DFT results

We ran rSCAN on Cd4ZnSe5 (I-4m2) and found that its electron effective mass is 0.10 m_e.
When Ti3AlN (Pm-3m) (+3% uniaxial strain along [110]) is calculated with vdW-DF-cx, the calculated band gap is 0.00 eV.
When gaspéite (nickel carbonate) (+1% [11$\bar{2}$0] uniaxial strain) is calculated with PBEsol, the largest spin moment on one atom is 1.511 μB, the energy relative to the unstrained cell is 0.568 meV/atom and the uniaxial stress, positive in tension is 2.315 GPa. In the lab, NiCO3 (R-3c) shows an ordered moment of 1.9 μB (for Ni, at 4.5 K, by neutron diffraction, on a powder).
When ZrHfSi$_{2}$O$_{8}$ (I$\bar{4}$m2, #119) ((001)-plane biaxial strain: -0.8%) is calculated with PBE, the lattice constant a is 6.608 Å, the lattice constant c is 6.051 Å, the density is 5.705 g/cm³, the mean distance to the nearest neighbour is 1.718 Å, the shortest distance from Zr to its first shell of neighbours is 2.129 Å and the longest distance from Zr to its first shell of neighbours is 2.293 Å.
We ran r2SCAN on V$_{2}$CoCaO$_{7}$ (P2$_{1}$, #4) and found that its magnetic moment is 0.45 μB/atom.
We ran r2SCAN on Si$_{3}$CO$_{8}$ (C2, #5) and found that its lowest optical phonon at the zone centre (negative if imaginary) is 84.08 cm⁻¹.
We ran vdW-DF-cx on B2 ZnCu ((110)-plane biaxial strain: -1.2%) and found that its volume is 12.2 Å³/atom. Experimentally, unstrained ZnCu (Pm-3m) has a volume of 12.77 Å³/atom (diffraction).
When Zr$_{2}$CaSrO$_{6}$ (Fm$\bar{3}$m, #225) is calculated with MACE-MPA-0 (machine-learned potential), the bulk modulus is 159 GPa.
When ordered Hf$_{0.5}$Ti$_{0.5}$N (P$\bar{6}$m2, #187) ((10$\bar{1}$0)-plane biaxial strain: -1%) is calculated with CHGNet 0.3.0 (machine-learned potential), the volume is 10.9 Å³/atom.
We ran PBEsol on WV$_{3}$C$_{4}$ (Pm$\bar{3}$m, #221) and found that its volume is 9.2 Å³/atom.
When ScInN2 (R-3m) is calculated with revPBE, the bulk modulus is 170 GPa.
When BiSbTe$_{2}$ (P3m1, #156) ((0001)-plane biaxial strain: -2.4%) is calculated with MACE-MPA-0+D3(BJ) (machine-learned potential) (remark: without LO-TO splitting), the highest zone-center phonon is 174 cm-1.
We ran PBE on ordered Sn$_{0.125}$Si$_{0.875}$C (P3m1, #156) ((0001)-plane biaxial strain: -1.6%) and found that its calculated smallest direct gap is 2.063 eV.
When hafnium silicate (HfSiO$_{4}$) (Ima2, #46) is calculated with r2SCAN, the calculated band gap is 5.10 eV. Experiment gives HfSiO4 (amorphous) a band gap of 6.0 eV.
When HfMg$_{2}$GeO$_{6}$ (R3, #146) is calculated with SevenNet-l3i5 (machine-learned potential), the elastic constant C44 is 68.70 GPa, the Poisson's ratio (Hill average) is 0.276, the longitudinal speed of sound in a polycrystal is 6.425 km/s, the transverse speed of sound in a polycrystal is 3.573 km/s and the elastic Debye temperature is 535.0 K.
We ran HSE03 on Al$_{3}$PAsSb (Imm2, #44) (lattice parameters set to Ga$_{3}$PAsSb values) and found that its calculated smallest direct gap is 1.676 eV.